Simulation summary

Compound & Symmetry & Case & Functional & Result & experiment \\
\hline
B$_{2}$Al$_{3}$N$_{3}$P$_{2}$ & #160 & - & r2SCAN+SOC & density of states within about 0.2 eV of the Fermi level 0.097 states/eV per atom & - \\
ScHfAl$_{4}$ & #216 & - & DFT-LDA & density of states within about 0.2 eV of the Fermi level 0.355 states/eV per atom & - \\
In & I4/mmm & +1.6% uniaxial strain along [110] & GGA-PBEsol & density of states within about 0.2 eV of the Fermi level 0.420 states/eV per atom; mean Fermi velocity 15.79 10⁵ m/s; Drude plasma energy (mean over directions) 10.46 eV; resistivity times mean free path, ρλ (mean over directions) 7.402 10⁻¹⁶ Ω m²; energy relative to the unstrained cell 1.016 meV/atom; uniaxial stress, positive in tension 0.563 GPa & unstrained In (I4/mmm): plasma energy 10.9 eV (unrestricted Drude plus two-Lorentz fit) \\
ordered Ge$_{0.25}$Si$_{0.75}$ & #9 & -3% [100] uniaxial strain & GFN1-xTB (tight binding) & density of states within about 0.2 eV of the Fermi level 0.103 states/eV per atom; energy relative to the unstrained cell 6.110 meV/atom; uniaxial stress, positive in tension -3.187 GPa & - \\
RuNi$_{2}$AgAl$_{4}$ & #123 & - & HISS+SOC & density of states within about 0.2 eV of the Fermi level 0.334 states/eV per atom & - \\
Ta$_{4}$NbW & #12 & - & r²SCAN & density of states within about 0.2 eV of the Fermi level 1.100 states/eV per atom & - \\
vanadium aluminum carbide MAX phase & #194 & under uniaxial strain of -3% in the [11$\bar{2}$0] direction, other dimensions fixed & r²SCAN & density of states within about 0.2 eV of the Fermi level 0.510 states/eV per atom; energy relative to the unstrained cell 12.60 meV/atom; uniaxial stress, positive in tension -11.58 GPa & - \\
CaZn2Sn & Fm-3m & - & DFT-LDA & density of states within about 0.2 eV of the Fermi level 0.258 states/eV per atom & - \\
Ni$_{2}$PtMn & #123 & - & SCAN & density of states within about 0.2 eV of the Fermi level 0.496 states/eV per atom; mean Fermi velocity 4.717 10⁵ m/s; spin polarisation near the Fermi level -10.12 %; largest spin moment on one atom 3.764 μB & - \\
Ir$_{4}$NiSi$_{2}$ & #166 & +1.5% biaxial strain parallel to (0001) & GGA-PBEsol & density of states within about 0.2 eV of the Fermi level 0.608 states/eV per atom; energy relative to the unstrained cell 9.342 meV/atom; mean in-plane stress, positive in tension 7.226 GPa & - \\
InBSb$_{2}$ & #115 & -0.8% [001] uniaxial strain & r²SCAN & density of states within about 0.2 eV of the Fermi level 0.075 states/eV per atom; energy relative to the unstrained cell 0.438 meV/atom; uniaxial stress, positive in tension -0.689 GPa & - \\
MgIn$_{3}$ & #221 & - & GGA-PBEsol & density of states within about 0.2 eV of the Fermi level 0.390 states/eV per atom; mean Fermi velocity 12.69 10⁵ m/s; shear modulus (Hill average) 9.55 GPa; Young's modulus (Hill average) 26.79 GPa; elastic constant C11 55.67 GPa; elastic constant C12 41.00 GPa & - \\
Ca$_{2}$AuSn & #123 & - & GGA-PBEsol & density of states within about 0.2 eV of the Fermi level 0.433 states/eV per atom; shear modulus (Hill average) 26.71 GPa; Young's modulus (Hill average) 67.92 GPa; elastic constant C11 77.13 GPa; elastic constant C12 28.62 GPa; elastic constant C13 39.10 GPa & - \\
SrLaAg$_{2}$Bi$_{2}$ & #164 & - & optPBE-vdW & density of states within about 0.2 eV of the Fermi level 0.432 states/eV per atom & - \\
orthorhombic ruthenium diboride & - & under biaxial strain of +1% in the (100) plane, other dimensions fixed & r²SCAN & density of states within about 0.2 eV of the Fermi level 0.188 states/eV per atom; energy relative to the unstrained cell 4.270 meV/atom; mean in-plane stress, positive in tension 7.493 GPa & - \\
Lu$_{3}$C$_{2}$ & #164 & - & r²SCAN & density of states within about 0.2 eV of the Fermi level 0.387 states/eV per atom; Drude plasma energy (mean over directions) 2.073 eV; Drude plasma energy (in the basal plane) 2.460 eV; Drude plasma energy (along c) 0.888 eV; resistivity times mean free path, ρλ (mean over directions) 33.70 10⁻¹⁶ Ω m²; resistivity times mean free path, ρλ (in the basal plane) 24.18 10⁻¹⁶ Ω m² & - \\